formula, space group, system, lab value, theory, calculated band gap Eg [eV]
A15 GeV3, Pm-3n, [001]–[110] shear strain: +1.12%, "unstrained GeV3 (Pm-3n): band gap 0 eV (a metal, no gap)", HSE06, 0.00